NiCoP4O12 (C2/c): theory against experiment

Volume
- calculated, r2SCAN+U: 11.74 Å³/atom
- measured: 11.67 Å³/atom (diffraction)